{"compound": "rutile-type ZrO2", "space_group": "P42/mnm", "method": "PBE", "C33 [GPa]": 435.3, "C44 [GPa]": 92.45}
{"compound": "Sc2SeTe2", "space_group": "#166", "method": "LDA", "C33 [GPa]": 54.44, "C44 [GPa]": 18.51, "VRH Poisson's ratio": 0.216}
{"compound": "KTlBr2", "space_group": "P-3m1", "method": "RPBE", "C33 [GPa]": 25.31, "C44 [GPa]": 6.39, "VRH Poisson's ratio": 0.310, "v_L (polycrystal) [km s⁻¹]": 2.264, "transverse sound velocity v_t of the polycrystalline aggregate [km s⁻¹]": 1.189, "Debye temperature Θ_D from the average sound velocity [K]": 114.2}
{"compound": "Sc2O2Se", "space_group": "#139", "method": "LDA", "C33 [GPa]": 195.2, "C44 [GPa]": 11.83, "hole conductivity effective mass (directional harmonic mean) [m_e]": 0.463}
{"compound": "CdAlS2F", "space_group": "P4/mmm", "method": "PBEsol", "C33 [GPa]": 239.6, "C44 [GPa]": 26.84}
{"compound": "MoSiAs", "space_group": "#129", "method": "PBE", "C33 [GPa]": 268.6, "C44 [GPa]": 87.28, "VRH Poisson's ratio": 0.278, "v_L (polycrystal) [km s⁻¹]": 6.199, "transverse sound velocity v_t of the polycrystalline aggregate [km s⁻¹]": 3.438, "Debye temperature Θ_D from the average sound velocity [K]": 456.6}
{"compound": "NaTlF4", "space_group": "#166", "method": "LDA", "C33 [GPa]": 92.44, "C44 [GPa]": 31.51, "VRH Poisson's ratio": 0.328, "v_L (polycrystal) [km s⁻¹]": 4.095, "transverse sound velocity v_t of the polycrystalline aggregate [km s⁻¹]": 2.073, "Debye temperature Θ_D from the average sound velocity [K]": 296.2}
{"compound": "SrSe2", "space_group": "I4/mcm", "method": "WC", "C33 [GPa]": 74.81, "C44 [GPa]": 25.87, "VRH Poisson's ratio": 0.269, "v_L (polycrystal) [km s⁻¹]": 4.046, "transverse sound velocity v_t of the polycrystalline aggregate [km s⁻¹]": 2.275, "Debye temperature Θ_D from the average sound velocity [K]": 251.0}
{"compound": "2H-WTe2", "method": "rev-vdW-DF2", "C33 [GPa]": 43.96, "C44 [GPa]": 16.48, "VRH Poisson's ratio": 0.203}
{"compound": "ordered Sc0.5In0.5N", "space_group": "#156", "method": "PBE", "C33 [GPa]": 154.9, "C44 [GPa]": 45.32, "VRH Poisson's ratio": 0.334, "v_L (polycrystal) [km s⁻¹]": 6.093, "transverse sound velocity v_t of the polycrystalline aggregate [km s⁻¹]": 3.041, "Debye temperature Θ_D from the average sound velocity [K]": 407.8}
{"compound": "NaCuS", "space_group": "#129", "method": "r2SCAN", "C33 [GPa]": 88.46, "C44 [GPa]": 29.14, "VRH Poisson's ratio": 0.276, "v_L (polycrystal) [km s⁻¹]": 4.884, "transverse sound velocity v_t of the polycrystalline aggregate [km s⁻¹]": 2.715, "Debye temperature Θ_D from the average sound velocity [K]": 352.2}
{"compound": "ZrTiC2", "space_group": "P4/mmm", "method": "r2SCAN", "C33 [GPa]": 494.9, "C44 [GPa]": 171.8, "VRH Poisson's ratio": 0.203, "v_L (polycrystal) [km s⁻¹]": 9.045, "transverse sound velocity v_t of the polycrystalline aggregate [km s⁻¹]": 5.521, "Debye temperature Θ_D from the average sound velocity [K]": 799.0}
{"compound": "ordered Sc0.25In0.25Al0.5N", "space_group": "#123", "method": "r2SCAN", "C33 [GPa]": 370.2, "C44 [GPa]": 202.2, "VRH Poisson's ratio": 0.215, "v_L (polycrystal) [km s⁻¹]": 9.020, "transverse sound velocity v_t of the polycrystalline aggregate [km s⁻¹]": 5.432, "Debye temperature Θ_D from the average sound velocity [K]": 820.0}
{"compound": "Cs2IBr", "space_group": "P4/mmm", "method": "PBE", "C33 [GPa]": 23.87, "C44 [GPa]": 3.69}
{"compound": "NbN", "space_group": "#109", "method": "PBE", "C33 [GPa]": 610.6, "C44 [GPa]": 211.2, "VRH Poisson's ratio": 0.203, "v_L (polycrystal) [km s⁻¹]": 8.771, "transverse sound velocity v_t of the polycrystalline aggregate [km s⁻¹]": 5.357, "Debye temperature Θ_D from the average sound velocity [K]": 793.4, "measured": "NbN (hexagonal epsilon-NbN, P63/mmc): Poisson's ratio 0.272 (ceramic, 300 K, ultrasonic interferometry), longitudinal speed of sound 8.77 km/s (ceramic, 300 K, ultrasonic interferometry), transverse speed of sound 4.91 km/s (ceramic, 300 K, ultrasonic interferometry), Debye temperature 738 K (ceramic, 300 K, from elastic constants, ultrasonic interferometry)"}
{"compound": "In2GaSb3", "space_group": "#156", "method": "PBEsol", "C33 [GPa]": 86.58, "C44 [GPa]": 20.41, "VRH Poisson's ratio": 0.284, "empirically predicted hardness H_V [GPa]": 3.433, "v_L (polycrystal) [km s⁻¹]": 3.653, "transverse sound velocity v_t of the polycrystalline aggregate [km s⁻¹]": 2.007}
{"compound": "TiSi2C3", "space_group": "#156", "method": "PBEsol", "C33 [GPa]": 397.3, "C44 [GPa]": 40.25}
{"compound": "NbPb2", "space_group": "#180", "method": "r2SCAN", "C33 [GPa]": 227.1, "C44 [GPa]": 43.94, "VRH Poisson's ratio": 0.274, "v_L (polycrystal) [km s⁻¹]": 3.641, "transverse sound velocity v_t of the polycrystalline aggregate [km s⁻¹]": 2.030, "Debye temperature Θ_D from the average sound velocity [K]": 236.1}
{"compound": "B2AsSb", "space_group": "P3m1", "method": "WC", "C33 [GPa]": 299.8, "C44 [GPa]": 81.45, "VRH Poisson's ratio": 0.158, "empirically predicted hardness H_V [GPa]": 14.94, "v_L (polycrystal) [km s⁻¹]": 6.576, "transverse sound velocity v_t of the polycrystalline aggregate [km s⁻¹]": 4.193}
{"compound": "ordered Sn1.5Ge1.5P4", "space_group": "#166", "method": "PBE", "C33 [GPa]": 87.57, "C44 [GPa]": 7.82, "VRH Poisson's ratio": 0.421, "v_L (polycrystal) [km s⁻¹]": 4.271, "transverse sound velocity v_t of the polycrystalline aggregate [km s⁻¹]": 1.574, "Debye temperature Θ_D from the average sound velocity [K]": 189.3}
{"compound": "ordered Sc0.75Ga0.25N", "space_group": "#123", "method": "r2SCAN", "C33 [GPa]": 385.7, "C44 [GPa]": 171.4, "VRH Poisson's ratio": 0.206, "v_L (polycrystal) [km s⁻¹]": 9.222, "transverse sound velocity v_t of the polycrystalline aggregate [km s⁻¹]": 5.609, "Debye temperature Θ_D from the average sound velocity [K]": 830.4}
{"compound": "LaYO3", "space_group": "#156", "method": "PBE", "C33 [GPa]": 141.1, "C44 [GPa]": 62.38, "VRH Poisson's ratio": 0.383, "v_L (polycrystal) [km s⁻¹]": 5.184, "transverse sound velocity v_t of the polycrystalline aggregate [km s⁻¹]": 2.261, "Debye temperature Θ_D from the average sound velocity [K]": 306.8}
{"compound": "BeSeO4", "space_group": "#82", "method": "PBEsol", "C33 [GPa]": 68.92, "C44 [GPa]": 29.14, "VRH Poisson's ratio": 0.164, "v_L (polycrystal) [km s⁻¹]": 4.509, "transverse sound velocity v_t of the polycrystalline aggregate [km s⁻¹]": 2.859, "Debye temperature Θ_D from the average sound velocity [K]": 397.6}
{"compound": "PbTiI6", "space_group": "#146", "method": "vdW-DF2", "C33 [GPa]": 28.43, "C44 [GPa]": 8.86, "VRH Poisson's ratio": 0.301}
{"compound": "Hf3SSe5", "space_group": "#156", "method": "r2SCAN+rVV10", "C33 [GPa]": 36.75, "C44 [GPa]": 10.81, "VRH Poisson's ratio": 0.216}
{"compound": "wurtzite AlAs", "space_group": "P63mc", "method": "LDA", "C33 [GPa]": 154.8, "C44 [GPa]": 33.91}
{"compound": "MoSSe", "space_group": "#164", "method": "PBE+D3(BJ)", "C33 [GPa]": 65.80, "C44 [GPa]": 20.99, "VRH Poisson's ratio": 0.207}
{"compound": "MgGeO3", "space_group": "R32", "method": "PBEsol", "C33 [GPa]": 353.3, "C44 [GPa]": 101.4, "VRH Poisson's ratio": 0.265, "v_L (polycrystal) [km s⁻¹]": 8.058, "transverse sound velocity v_t of the polycrystalline aggregate [km s⁻¹]": 4.554, "Debye temperature Θ_D from the average sound velocity [K]": 707.3, "measured": "MgGeO3 (ilmenite structure, R-3): longitudinal speed of sound 7.97 km/s (polycrystal), transverse speed of sound 4.21 km/s (polycrystal)"}
{"compound": "β-InSe", "space_group": "#194", "system": "at p = 2 GPa", "method": "PBE+D4", "C33 [GPa]": 70.90, "C44 [GPa]": 12.96}
{"compound": "ScGa2AlO6", "space_group": "#146", "method": "PBE", "C33 [GPa]": 296.1, "C44 [GPa]": 77.58, "VRH Poisson's ratio": 0.301, "v_L (polycrystal) [km s⁻¹]": 7.826, "transverse sound velocity v_t of the polycrystalline aggregate [km s⁻¹]": 4.176, "Debye temperature Θ_D from the average sound velocity [K]": 640.7}
{"compound": "Ag2YInS4", "space_group": "#82", "method": "LDA", "C33 [GPa]": 87.22, "C44 [GPa]": 10.58, "VRH Poisson's ratio": 0.436, "v_L (polycrystal) [km s⁻¹]": 4.087, "transverse sound velocity v_t of the polycrystalline aggregate [km s⁻¹]": 1.375, "Debye temperature Θ_D from the average sound velocity [K]": 161.5}
{"compound": "CaYSbS", "space_group": "#123", "method": "PBEsol", "C33 [GPa]": 140.6, "C44 [GPa]": 29.57}